Experimentally, MnPt3 (Pm-3m) has a volume of 14.83 Å³/atom (diffraction). r2SCAN predicts that Cu3Au-type MnPt₃ has an atomic volume of 14.9 Å³/atom. r2SCAN gives NiPt₄Ag in P4/mmm an atomic volume of 14.8 Å³/atom. r²SCAN+rVV10 gives TlCdPS4 in P21/m an atomic volume of 23.4 Å³/atom. r2SCAN gives La2YRh4Ge3 in P-4m2 an atomic volume of 19.8 Å³/atom.